Calculated properties

Formula, Symmetry, System, Method, Result, lab value
BaHSI, P63mc, -, DD-PBE0, calculated direct band gap 5.941 eV, -
Hf3S5Se, "Cm, #8", -, HSE06+D3, calculated direct band gap 1.911 eV; reciprocal of the direction-averaged inverse hole effective mass 0.343 m₀, "Hf3S5Se (alloy, P-3m1): band gap = 1.73 eV (300 K, optical absorption edge)"
Ba3SrGe2O8, Amm2, +4.5% shear strain between [100] and [010], BEEF-vdW, calculated direct band gap 2.324 eV, -
Lu3AlTe6, "R-3, #148", -, HSEsol, calculated direct band gap 1.679 eV, -
MgCd2Zn2O5, "I-4m2, #119", "(001) biaxial strain, ε = +0.8%", DFT-HSE06, calculated direct band gap 1.947 eV; median of the optical transition energies 8.544 eV, -
LuSbO4, "I41/amd, #141", -, DD-PBE0, calculated direct band gap 4.805 eV; median of the optical transition energies 11.24 eV, -
NaSbSe2, R-3m, -, HSEsol, calculated direct band gap 1.415 eV, "NaSbSe2 (Fm-3m): band gap = 1.3 eV (298 K, approximate)"
Mg6TiS8, "Fm-3m, #225", -, DD-RSH-CAM, calculated direct band gap 3.132 eV; median of the optical transition energies 8.386 eV, -
scheelite lutetium vanadate, -, -, B1WC, calculated direct band gap 3.976 eV, LuVO4 (I41/amd): band gap = 3.8 eV (single crystal)
Cu2GaAsSe4, "I-4, #82", -, PBE0-1/3, calculated direct band gap 2.607 eV; median of the optical transition energies 4.908 eV, -
Ge2SiN4, "I-42d, #122", "uniaxial [001] strain of +2%, laterally clamped", GW (G0W0@r2SCAN), calculated direct band gap 4.460 eV; median of the optical transition energies 10.72 eV, -
SnSi5C6, "R3, #146", "uniaxial [0001] strain of -3%, laterally clamped", r2SCAN+rVV10, calculated direct band gap 3.225 eV, -
Sn4HgS5, "R-3m, #166", -, DFT-HSE06, calculated direct band gap 0.259 eV, -
decane (C10H22), "P-1, #2", at p = 2 GPa, mBJ, calculated direct band gap 9.168 eV, -
rutile tin(IV) oxide, -, -, GW (G0W0@HSE06), calculated direct band gap 3.548 eV, band gap = 3.5 eV (approximate)
ScInPbCl6, P312, -, DSH, calculated direct band gap 5.111 eV, -
C11H8BrN3O, "P-1, #2", at p = 3 GPa, RS-DDH, calculated direct band gap 4.048 eV, -
KRuAlH6, "P312, #149", -, DFT (LDA), calculated direct band gap 1.920 eV, -
YTaIr2Sb2, "Pmn21, #31", -, r2SCAN0, calculated direct band gap 2.673 eV, -
KInMo2O8, "P-3m1, #164", at the lattice parameters of RbInMo2O8, r2SCAN-L, calculated direct band gap 4.330 eV, -
orthorhombic silicon(IV) sulfide, -, "(010) biaxial strain, ε = -3%", r2SCAN+D3(BJ), calculated direct band gap 3.523 eV, -
SrMgF4, I41/a, -, DFT-HSE06, calculated direct band gap 9.052 eV, -
Cs2Sr2PAs, "P4mm, #99", "(001) biaxial strain, ε = -1.5%", DFT-PBEsol, calculated direct band gap 1.257 eV, -
La2STeH2, "P-3m1, #164", uniaxially strained by +2% along [1-100], GW (G0W0@r2SCAN), calculated direct band gap 2.965 eV, -
CuHg2AlTe4, Pmn21, "-3% uniaxial strain along [100], other dimensions held", DFT-HSE06, calculated direct band gap 0.957 eV; median of the optical transition energies 4.327 eV, -
Sr4PbS5, "I4/mmm, #139", -, DFT-HSE06, calculated direct band gap 1.980 eV, -
Mg4CdHgBe2Se8, "Pm, #6", -, DFT-r2SCAN, calculated direct band gap 1.611 eV, -
PbGe2Cl6, "C2/m, #12", uniaxially strained by -1% along [100], DFT-r2SCAN, calculated direct band gap 3.088 eV, -
Zn6Hg2S6TeSe, "Imm2, #44", "(001) biaxial strain, ε = +0.8%", DFT-r2SCAN, calculated direct band gap 1.054 eV, -
gamma-gallium monoselenide, -, uniaxially strained by +1% along [11-20], HSE06+D3, calculated direct band gap 1.801 eV; reciprocal of the direction-averaged inverse hole effective mass 0.348 m₀, "GaSe (phase not stated): hole mass = 0.5 m_e (density-of-states, approximate value, p-type, Hall constant); unstrained GaSe (R3m): band gap = 2.1 eV (Photoluminescence)"
CH2ClI, "Pna21, #33", at p = 2 GPa, rVV10, calculated direct band gap 2.849 eV, -
CIN, "Pmmn, #59", -, r2SCAN+D3(BJ), calculated direct band gap 4.336 eV, -